Formula; Space group; System; observed; Method; Volume per atom [A^3/atom]
NiAl7; No. 187; ε_biax = +0.75% in the (0001) plane; -; EAM (force field); 15.7
Hg4SeTe2S; Aem2; -2.25% biaxial strain in the (001) plane; -; SevenNet-0 (machine-learned potential); 32.4
Ba2TiNbO6; P4/mmm; -; -; PBEsol; 13.0
rock-salt lead selenide; No. 225; ε_biax = -1% in the (111) plane; unstrained PbSe (Fm-3m): volume = 28.45 Å³/atom (120 K, diffraction); PBE; 29.8
Ge2Pb3C3Sn2; No. 160; -; -; AM05; 22.0
Cr8TlO13; R-3; -; -; PBE+U; 11.4
NiAgAl3; P3m1; -; -; SevenNet-l3i5 (machine-learned potential); 15.8
InGaAl3P5; No. 44; ε_biax = +2.4% in the (010) plane; -; PET-OMat-S (machine-learned potential); 22.7
MgCdSnGeO6; No. 146; -; -; PBEsol; 11.0
InGa2P3; No. 156; ε_biax = -1.2% in the (11-20) plane; -; PET-OMAD-S (machine-learned potential); 21.5
ordered Sn0.5Ge0.5; No. 166; -; -; PET-OMAD-S (machine-learned potential); 28.8
KZn4As3; No. 123; -; -; r²SCAN; 21.7
Zr6Mn7Al16; No. 225; -; -; PBE; 16.1
Mg2CuO3; No. 71; [010] axis strained uniaxially by -1.6%; -; PBE; 9.6
LiCoF4; No. 14; [010] axis strained uniaxially by -2%; unstrained LiCoF4 (P21/c): volume = 10.65 Å³/atom (diffraction); SevenNet-l3i5 (machine-learned potential); 11.2
Hf3CrC2N2; No. 99; ε_biax = -0.5% in the (001) plane; -; PBE; 11.5
YIn3Ga2N6; No. 156; -; -; MACE-MPA-0 (machine-learned potential); 12.3
Bi2RuFeO6; No. 146; ε_biax = -1% in the (0001) plane; -; PET-OMat-S (machine-learned potential); 13.2
TaVSe5; No. 107; at 4 GPa; -; PBE; 33.9
Sr4Bi3; I-43d; -; volume = 36.81 Å³/atom (diffraction); LAK; 39.3
La2Mn2O3Se2; No. 139; ferromagnetic; -; PBEsol; 16.9
Sb2V2O7; No. 74; -; -; PBE+U; 12.3
bismuth scandate; No. 161; -; BiScO3 (C2): volume = 13.73 Å³/atom (diffraction); SevenNet-l3i5 (machine-learned potential); 14.0
ordered W0.6Mo0.4N; No. 38; ε_biax = +1.6% in the (100) plane; -; PBEsol; 10.2
trinickel aluminide; No. 225; at 6 GPa; -; MACE-MPA-0 (machine-learned potential); 11.0
WMoS4; Pm; -; -; GFN1-xTB (tight binding); 17.2
TaVC; No. 164; -; -; PBEsol; 12.2
rock-salt lutetium bismuthide; No. 225; [111] axis strained uniaxially by +0.8%; -; WC; 29.0
Sr2ZrRuO6; No. 87; [100] axis strained uniaxially by +1.2%; -; PBEsol; 12.9
In5NP2As2; No. 160; -; -; PET-OMAD-S (machine-learned potential); 24.4
CaMgHfGe2; No. 65; ε_biax = +1% in the (001) plane; -; MACE-MPA-0 (machine-learned potential); 21.1
Re3MoO12; No. 229; -; -; PBE; 13.7